gallium(II) sulfide in P63mc, hexagonal, fixed GaSe cell / HSE06@PBE / calculated smallest direct gap 1.623 eV [experiment: unstrained GaS (P63/mmc): smallest direct gap = 2.8 eV (298 K, approximate one-photon absorption edge)]
Ga2SeS, two-dimensional crystal / PBEsol / calculated smallest direct gap 2.378 eV
orthorhombic tridymite (silicon dioxide) in C2221, orthorhombic, +3% [010] uniaxial strain / revPBE / calculated smallest direct gap 5.785 eV [experiment: unstrained SiO2 (P42/mnm): optical gap = 8.75 eV (single crystal, 290 K, optical absorption threshold)]
germanium monosulfide, two-dimensional crystal / LAK / calculated smallest direct gap 3.213 eV
SiC in P3m1, +1.5% biaxial strain in the (10-10) plane / HSE06 / calculated smallest direct gap 3.877 eV [experiment: unstrained SiC (3C, F-43m): smallest direct gap = 6.0 eV (298 K)]
Sb2Hf2O7 in Fd-3m, cubic / HSE06@PBE / calculated smallest direct gap 3.289 eV
Be2YN2Cl in P-6m2, -1.6% biaxial strain in the (0001) plane / PBEsol / calculated smallest direct gap 1.320 eV
defect chalcopyrite CdAl2S4 in I-4, -1.2% biaxial strain in the (110) plane / PBEsol+D3 / calculated smallest direct gap 2.868 eV [experiment: unstrained CdAl2S4 (tetragonal, I-4): band gap = 4.2 eV (approximate)]
GaAlN2 in Pmn21, orthorhombic / PBE+D3 / calculated smallest direct gap 2.612 eV
SnGeSi2O8 in P1, triclinic, under uniaxial strain of +1.6% in the [001] direction, other dimensions fixed / HSE06@PBE / calculated smallest direct gap 4.728 eV
CaGeMoO6 in P312, trigonal, fixed SrGeMoO6 cell / HSE03 / calculated smallest direct gap 3.034 eV
phenacite-type germanium(IV) nitride, under biaxial strain of +2% in the (0001) plane / PBE / calculated smallest direct gap 1.698 eV
WMo3Te8 in Pmm2, orthorhombic, under uniaxial strain of +2% in the [100] direction, other dimensions fixed / HSE06@PBE / calculated smallest direct gap 1.353 eV
Y2Al3BN6 in P3m1, trigonal / PBEsol / calculated smallest direct gap 2.026 eV
cubic zirconium oxysulfide / mBJ / calculated smallest direct gap 3.743 eV
Sc5SbSe2Te7 in P3m1, trigonal / rVV10 (remark: doubtful: the gap is so narrow that the bands may be crossed or inverted) / calculated smallest direct gap 0.323 eV
Cs4WSO6 in P3, trigonal / HSE06@PBE / calculated smallest direct gap 3.624 eV
h-tungsten(VI) oxide in P6/mmm, hexagonal, -1.6% [0001] uniaxial strain / PBEsol / calculated smallest direct gap 1.314 eV [experiment: unstrained WO3 (P21/c): smallest direct gap = 3.5 eV (direct optical gap, photoelectrochemical)]
HZO in P-4m2, tetragonal / GW (G₀W₀@PBE) / calculated smallest direct gap 5.925 eV
cristobalite-type germania in P41212, tetragonal / HSEsol / calculated smallest direct gap 5.061 eV [experiment: GeO2 (rutile, P42/mnm): band gap = 4.68 eV]
BaAl2ZrO6 in P4/mmm, tetragonal / GW (G₀W₀@PBEsol) / calculated smallest direct gap 3.665 eV
CsKHCl in P4mm, tetragonal, -1.2% [001] uniaxial strain / GW (G₀W₀@PBE) / calculated smallest direct gap 5.620 eV
Ge5SiN8 in I-4, tetragonal, under biaxial strain of -1.2% in the (001) plane / PBE0@PBE / calculated smallest direct gap 4.669 eV
GeSiO4 in F-43m, cubic / PBE0@PBE / calculated smallest direct gap 6.779 eV